First-principles data

Within r2SCAN+rVV10, C10H14B2Cl4CuN2O4 (space group P-1) is found to have a site-resolved magnetic moment (Cu) of 0.59 Bohr magnetons.
Within r2SCAN shifted to the HSE06 gap, Gd2S3-type scandium oxide (space group No. 62) is found to have a refractive index at 589 nm for light polarized along a of 2.18, an index of refraction for b-polarized light (589 nm) of 2.26 and a n$_c$(589 nm) of 2.20. When Sc2O3 (Ia-3) is measured, the refractive index is 1.88 (at 550 nm) and the refractive index is 1.9943 (single crystal, at 589.3 nm, small-prism refractometry).